DFT results

orthorhombic Cs2SnBr3I3 (Fmm2), +2.4% equibiaxial strain in (100)
functional: GGA-PBE
cell volume per atom: 45.4 Å³ per atom

gamma-Ni, +1.5% equibiaxial strain in (111)
functional: revTPSS
theoretical VBM–CBM gap: 0.00 eV
experiment: unstrained Ni (Fm-3m): band gap 0 eV (a metal, no gap)